Computed values

Calculations on the (110) facet of GaCo$_{2}$Fe (Fm-3m) (6.0 Å film) with MACE-MPA-0 (machine-learned potential) yield a surface energy per unit area of 2.00 J m⁻².
Calculations on a neutral O vacancy (next to 1 Al and 1 Ti) in Sr3Ti2AlO9 (P-3m1) (45-atom cell, from the pure elements) with r2SCAN+rVV10 yield an E$_{f}$ of 0.11 eV.
Calculations on the (11-20) facet of La$_{2}$UO$_{6}$ (P-3m1) (3.9 Å film) with DFT-PBEsol yield a surface energy per unit area of 0.68 J m⁻².
With DFT (r2SCAN), we obtain for Be$_{4}$NaAs$_{3}$ (R-3m) a theoretical largest gap near E$_{F}$ of 0.888 eV and a theoretical E$_{LUMO}$ − E$_{HOMO}$ of 0.888 eV.
Calculations on the (100) facet of Sn$_{2}$NiCu$_{2}$Au (C2/m) (6.5 Å film) with vdW-DF2 (remark: doubtful: it includes the strain energy of another functional's geometry) yield a surface energy per unit area of 0.38 J m⁻².
Calculations on the (11-20) facet of ZnCd$_{3}$S$_{3}$Te (R3m) (12.4 Å film) with DFT-PBEsol yield a mean NN distance of 2.421 Å, an extent of the slab's atomic coordinates along the surface normal of 12.51 Å and a shortest interatomic distance d$_{min}$ of 2.256 Å.
Calculations on nickel at the palladium position (NiPd) (site 2 of 3) in SnPd$_{4}$Ba$_{2}$Sb$_{3}$ (C222) (1 in 12) with hybrid DFT (HSE06) yield a substitutional energy of 0.91 eV.
Calculations on the (001) facet of RhNb (P2/m) (4.5 Å film) with HSE03 yield a theoretical bandgap of 0.00 eV. In the lab, bulk RhNb (phase not stated) shows a band gap of 0 eV (a metal, no gap).
With PET-OMat-S (machine-learned potential), we obtain for the (100) facet of Ag$_{3}$Au$_{4}$Pd (I4/mmm) (4.0 Å film) a surface energy per unit area of 0.96 J m⁻².
With DFT (LDA), we obtain for AgZr$_{4}$Hf (P4/mmm) a DOS within ~0.4 eV of E$_{F}$ of 1.137 states/eV per atom.
With DFT-PBEsol, we obtain for the (010) surface of Cd4ZnSe2Te3 (Imm2) (8.8 Å film) a surface energy per unit area of 0.29 J m⁻².
Calculations on zirconium disulfide (ZrS$_{2}$) (Fd-3m) with DFT (r2SCAN) yield a formation energy from the elements of -1.80 eV atom⁻¹. Experiment gives ZrS2 (trigonal, P-3m1) a formation enthalpy of -569 kJ/mol.
Calculations on a neutral tin antisite on the selenium site (SnSe) (site 4 of 4) in PtSn$_{3}$S$_{4}$Se$_{4}$ (P3m1) (48-atom cell) with rVV10 yield a mean radial displacement of the defect's first coordination shell (positive outward) of 0.121 Å and a largest displacement of a host atom of 0.507 Å.
With MACE-MPA-0 (machine-learned potential), we obtain for Sb substituting for Ge (5-fold site) in LaNiGe3 (I4mm) (1 in 15) a substitutional energy of 0.34 eV.
With HSEsol+SOC, we obtain for the (010) facet of V$_{5}$Ge (Cmmm) (6.1 Å film) a DOS within ~0.2 eV of E$_{F}$ of 1.081 states/eV per atom.
Calculations on La$_{3}$NTe$_{3}$ (C2/m) with SevenNet-l3i5+D3(BJ) (machine-learned potential) (remark: doubtful: the cell is unstable against strain in DFT) yield a Hill-averaged shear modulus G$_{H}$ of 14.86 GPa, a Hill-averaged Young's modulus of 40.65 GPa and a Voigt-Reuss-Hill Poisson ratio ν$_{VRH}$ of 0.368.
With hybrid DFT (HSE06), we obtain for a neutral phosphorus vacancy (VP) in Al$_{3}$PAs$_{2}$ (C2) (48-atom cell, from the pure elements) (remark: doubtful: it includes the strain energy of another functional's geometry) an E$_{f}$ of 4.65 eV.
Calculations on CuAg3Ga2Al2Te8 (C2) with DFT (r2SCAN) yield a formation energy from the elements of -0.36 eV atom⁻¹.
With RS-DDH, we obtain for a neutral antimony vacancy (VSb) (10-fold site) in Au$_{2}$K$_{3}$RbSb$_{2}$ (Pm) (32-atom cell) a theoretical largest gap near E$_{F}$ of 0.950 eV, a total spin magnetic moment of the cell of 1 μ_B and a max. atomic spin moment m$_{s}$ of 0.025 μ_B.
Calculations on TaSr$_{3}$N$_{3}$ (Cmcm) with DFT (r2SCAN) (remark: doubtful) yield a directionally averaged hole effective mass (harmonic mean) of 1.373 m0.
With vdW-DF3-opt2, we obtain for Ti3Ru4Al (Pmmm) a DOS within ~0.4 eV of E$_{F}$ of 0.409 states/eV per atom.
Calculations on AgNCO (P2$_{1}$/m) with HSE06+D3(BJ) yield a theoretical largest gap near E$_{F}$ of 4.470 eV and a theoretical E$_{LUMO}$ − E$_{HOMO}$ of 4.470 eV.
With PET-OMAD-S (machine-learned potential), we obtain for a neutral germanium vacancy (VGe) (site 3 of 10) in SnGe$_{10}$Si (P3m1) (48-atom cell, from the pure elements) an E$_{f}$ of 2.12 eV.
With MACE-MPA-0 (machine-learned potential), we obtain for a neutral iron antisite on the cobalt site (FeCo) (site 1 of 3) in Co$_{3}$Fe$_{13}$ (P4/mmm) (32-atom cell, Co-rich) an E$_{f}$ of 0.03 eV.
With rev-vdW-DF2, we obtain for the (0001) facet of Ag$_{2}$Pt$_{7}$ (P-31m) (6.9 Å film) a work function Φ of 5.96 eV.
Calculations on a (001) film of TiPdP (about 11 Å thick (on the ordered crystal's own axes)) with DFT (r2SCAN) yield a work function Φ of 3.84 eV.
Calculations on selenium at the tellurium position (SeTe) in Sc$_{2}$AsTe (R-3m) (1 in 7) with r2SCAN+SOC (remark: doubtful: it includes the strain energy of another functional's geometry) yield a substitutional energy of -0.84 eV.
Calculations on AlInP$_{2}$ (I-42d) with hybrid DFT (HSE06) yield a theoretical largest gap near E$_{F}$ of 2.354 eV and a theoretical E$_{LUMO}$ − E$_{HOMO}$ of 2.354 eV. As measured, Al0.5In0.5P (alloy, F-43m) has a smallest direct gap of 2.69 eV (film, 5 K).
With r2SCAN+rVV10, we obtain for the (11-20) facet of AlIn$_{4}$N$_{2}$As$_{3}$ (R3m) (3.9 Å film) a surface energy per unit area of 0.49 J m⁻².
Calculations on Ag$_{2}$Na$_{4}$I$_{5}$Cl (C2/m) with MACE-MPA-0 (machine-learned potential) yield a K$_{0}$ of 18 GPa.
Calculations on nitrogen at the oxygen position (NO) (next to 6 Cd) in HgCd$_{4}$O$_{5}$ (C2/m) (1 in 15) with DFT (LDA) (remark: doubtful: it includes the strain energy of another functional's geometry) yield a substitutional energy of 4.20 eV.
Calculations on Al2TeSeS3 (Cm) with PBE0 (remark: doubtful: it includes the strain energy of another functional's geometry) yield a mixing energy relative to Al$_{2}$Te$_{2}$S$_{3}$ and Al$_{2}$Se$_{2}$S$_{3}$ in the C2/m structure of -5.373 meV/atom.